{"formula": "Ba7Mn16P16", "sg": "P4/mmm, no. 123", "xc": "r2SCAN meta-GGA", "enthalpy of formation [eV/atom]": -0.99}
{"formula": "ZrSF", "sg": "P4/nmm, no. 129", "xc": "GGA-PBE", "enthalpy of formation [eV/atom]": -2.19}
{"formula": "NaLuMnSc2F12", "sg": "P1", "xc": "r2SCAN meta-GGA", "volume per atom [Å^3/atom]": 11.2}
{"formula": "NaNiO2", "sg": "P2/c, no. 13", "xc": "r2SCAN+U", "net magnetic moment μ [Bohr magnetons per atom]": 0.00}
{"formula": "CaMgU2O8", "sg": "C2/m, no. 12", "xc": "r2SCAN meta-GGA", "net magnetic moment μ [Bohr magnetons per atom]": 0.00}
{"formula": "ScZrAl2", "sg": "Amm2, no. 38", "xc": "r2SCAN meta-GGA", "remark": "the magnetic order is undecided", "highest magnetic moment on any atom [Bohr magnetons]": 0.15, "spontaneous magnetization [T]": 0.00, "modulus of the electron spin polarization P(E_F) [%]": 0.0, "FM stabilisation energy against the most favourable competing order [meV per magnetic atom]": -2}
{"formula": "Tl2SeO4", "sg": "P-3m1", "xc": "r2SCAN+rVV10", "rigidity modulus [GPa]": 8, "Young modulus [GPa]": 23}
{"formula": "Ca4In2N", "sg": "I4_1/amd, no. 141", "xc": "GGA-PBE", "net magnetic moment μ [Bohr magnetons per atom]": 0.00}
{"formula": "CsPbF3", "sg": "Pnma, no. 62", "xc": "r2SCAN+rVV10", "volume per atom [Å^3/atom]": 21.8, "measured": "CsPbF3 (Pm-3m): volume = 21.77 Å³/atom (diffraction)"}
{"formula": "Lu2BC2", "sg": "I4/mmm, no. 139", "xc": "r2SCAN meta-GGA", "volume per atom [Å^3/atom]": 13.2}
{"formula": "TiPdAl", "sg": "P6_3/mmc, no. 194", "xc": "r2SCAN meta-GGA", "calculated energy gap [eV]": 0.00}
{"formula": "Tl3AsS4", "sg": "I-43m, no. 217", "xc": "GGA-PBE", "enthalpy of formation [eV/atom]": -0.26}